Within LAK, MoReSe4 in P-6m2 (remark: doubtful: it includes the strain energy of another functional's geometry) is found to have a ΔH$_{f}$ of -0.30 eV/atom.

Within r2SCAN+D3(BJ), SiPCl in P1 is found to have a longest Si bond length in the first coordination shell of 2.140 angstrom.

Within DFT (r2SCAN), simple cubic Bi in Pm-3m (remark: doubtful) is found to have a Fermi-surface average of v$_{F}$ of 17.94 10⁵ m/s.

Within revTPSS, TiTaVSi$_{6}$ in P2 (uniaxial strain ∥ [010]: +3%) is found to have a D(E) averaged from about 0.2 eV below to about 0.2 eV above E$_{F}$ of 0.322 states/eV per atom.

Within SevenNet-l3i5 (machine-learned potential), K$_{8}$LiAlP$_{4}$ in C2/m ((010)-plane biaxial strain: +0.5%) is found to have an atomic volume of 37.3 Å³ per atom.

Within DFT (r2SCAN), alpha-magnesium sulphate is found to have a calculated E$_{g}$ of 6.60 eV.

Within DFT-LDA, Ta$_{4}$SnSe$_{10}$ in R3m ((0001)-plane biaxial strain: -1.2%) (remark: doubtful) is found to have a D(E) averaged from about 0.4 eV below to about 0.4 eV above E$_{F}$ of 0.646 states/eV per atom.

SbFeO$_{3}$ in R3c (+1.5% [11$\bar{2}$0]/[0001] shear strain) was studied in DFT (PBE), where its net magnetic moment μ equals 0.00 μ_B/atom.

CoCu$_{3}$ in R$\bar{3}$m was studied in LAK, where its net magnetic moment μ equals 0.48 μ_B/atom.

Within DFT (PBEsol), YScN$_{2}$ in C2/m is found to have a lattice parameter a of 10.95 angstrom, a b of 3.303 angstrom, a cell length c of 5.738 angstrom, a mass density of 5.264 g/cm3, an average nearest-neighbour interatomic distance of 2.283 angstrom and a ∠(a, c) of the conventional cell of 100.1 deg.

Within DFT (PBEsol), HfZrTiN$_{3}$ in Imm2 is found to have an atomic volume of 10.9 Å³ per atom.

Within DFT-LDA, copper silver sulfide in Cmcm ((010)-plane biaxial strain: -3.6%) (remark: doubtful: it relaxed to a cell whose proportions differ from the given one's by over 8%) is found to have a calculated E$_{g}$ of 0.33 eV. When unstrained AgCuS (room-temperature orthorhombic (beta), Cmc21) is measured, the band gap is 0.9 eV (optical diffuse reflectance).

BiAlO$_{3}$ in R3m was studied in WC, where its calculated direct band gap equals 1.142 eV.

Within DFT-LDA, RbNa$_{5}$S$_{6}$ in Amm2 is found to have an electron effective mass of 0.34 mₑ.

Within SevenNet-0 (machine-learned potential), NaOH in Pbcm is found to have a bulk modulus B$_{0}$ of 39 GPa.

Within DFT (r2SCAN), TiMoCu$_{6}$ in Pmm2 is found to have a ΔH$_{f}$ of 0.11 eV/atom.

Within rev-vdW-DF2, GeZnSSe in Amm2 is found to have a D(E) averaged from about 0.2 eV below to about 0.2 eV above E$_{F}$ of 0.300 states/eV per atom and a Fermi-surface average of v$_{F}$ of 4.706 10⁵ m/s.

Within DFT (PBEsol), rock salt sodium fluoride is found to have a lattice parameter a of 4.628 angstrom, a mass density of 2.813 g/cm3, an average nearest-neighbour interatomic distance of 2.314 angstrom, a minimum first-shell distance around Na of 2.314 angstrom and a longest Na bond length in the first coordination shell of 2.314 angstrom. Measurements on it find a = 4.64 Å (rock salt) and a density of 2.79 g/cm³ (293 K).

Within DFT-LDA, Li$_{5}$HfNAs$_{2}$ in P4/mmm is found to have a ΔH$_{f}$ of -0.88 eV/atom.

Within DFT (PBEsol), BaZrIn6 in P4/mmm (-1% uniaxial strain along [001]) is found to have a D(E) averaged from about 0.2 eV below to about 0.2 eV above E$_{F}$ of 0.496 states/eV per atom, an energy difference ΔE with respect to the unstrained lattice of 0.798 meV atom⁻¹ and a uniaxial stress (tension positive) of -0.686 GPa.

Within PBE+D3(BJ), YTaBr7Cl in P1 (+2.4% biaxial strain in the (100) plane) is found to have a lattice parameter a of 6.467 angstrom, a b of 6.706 angstrom, a cell length c of 7.967 angstrom, a mass density of 4.342 g/cm3, an average nearest-neighbour interatomic distance of 2.537 angstrom and a minimum first-shell distance around Cl of 2.402 angstrom.

Within rigid-ion Morse (force field), Ba$_{2}$TiSnO$_{6}$ in P4/mmm is found to have an atomic volume of 13.4 Å³ per atom.

Within DFT (PBE), AgAuAl in R3m (using the AgCuAl cell parameters) is found to have a D(E) averaged from about 0.2 eV below to about 0.2 eV above E$_{F}$ of 0.263 states/eV per atom and a Fermi-surface average of v$_{F}$ of 9.683 10⁵ m/s.

Within AM05, La$_{2}$MoSbSe$_{2}$ in P$\bar{4}$m2 (pressure: 2 GPa) is found to have a D(E) averaged from about 0.2 eV below to about 0.2 eV above E$_{F}$ of 0.832 states/eV per atom.